First-principles data

r2SCAN+rVV10 gives ordered AgGaTe₁.₅Se₀.₅ (C2) a bulk modulus B of 51 GPa. r2SCAN gives ordered Ba₀.₂₅Sr₀.₇₅SiO₃ (C2) a bulk modulus B of 92 GPa. r2SCAN+rVV10 predicts that In1 K2 Na1 Sb2 (Cmce) has a bulk modulus B of 23 GPa. r2SCAN gives Mo1 Sc2 (P4/nmm) a bulk modulus B of 81 GPa. r2SCAN+rVV10 predicts that B2 Bi1 O6 Sc1 (R3̄) has a bulk modulus B of 155 GPa. r2SCAN gives Ag2 Ge1 Mg1 O4 (Pc) a bulk modulus B of 97 GPa. r2SCAN gives Bi6 O8 S1 (R3̄) a bulk modulus B of 18 GPa. Measurements on InVO4 (Cmcm) find a bulk modulus of 69 GPa (powder, synchrotron X-ray diffraction in a diamond-anvil cell). r2SCAN+rVV10 predicts that orthorhombic indium vanadate has a bulk modulus B of 88 GPa. r2SCAN+rVV10 gives Ag2 Ge1 Hg1 S1 Se3 (P1) a bulk modulus B of 43 GPa. r2SCAN predicts that H1 O1 Sm1 (P4/nmm) has a bulk modulus B of 120 GPa. r2SCAN+U gives FeNbO4 (I41md) a bulk modulus B of 212 GPa. r2SCAN gives ThRuSi3 (I4mm) a bulk modulus B of 136 GPa.